Computed values

1. Be2InGa3Sn2As8 (P-4), (001) surface: r2SCAN meta-GGA surface energy γ 0.87 J m⁻²
2. Ga2SeS (R3m): r2SCAN meta-GGA calculated Eg 1.91 eV
3. platinum thorium selenide Pt2ThSe4 (C2/m): r2SCAN+rVV10 bulk elastic modulus 79 GPa
4. barium aluminum protactinium oxide Ba2AlPaO6 (Fm-3m): r2SCAN meta-GGA calculated Eg 3.57 eV
5. yttrium sulfide Y2S3 (Pnma), carriers: electrons, per-atom: 0.1: r2SCAN meta-GGA r2SCAN superconducting transition temperature at a doping of 0.1 electrons per atom 0.5 K, superconducting critical temperature Tc at an electron doping of 0.1 per atom (anisotropic theory, r2SCAN) 0.5 K, r2SCAN electron-phonon coupling constant λ at a doping of 0.1 electrons per atom 0.36, Allen-Dynes logarithmic average frequency ωln for n-type doping of 0.1 carriers per atom, calculated with r2SCAN 19.3 meV
6. beta-Ga2O3: HSE06+D3 atomic volume 10.3 Å^3/atom; vs measured: volume = 10.44 Å³/atom (273 K, diffraction)
7. zinc-blende GaSb (F-43m): r2SCAN+rVV10 atomic volume 28.5 Å^3/atom
8. Cd3Sb2O8 (P-1): r2SCAN meta-GGA heat of formation -1.44 eV/atom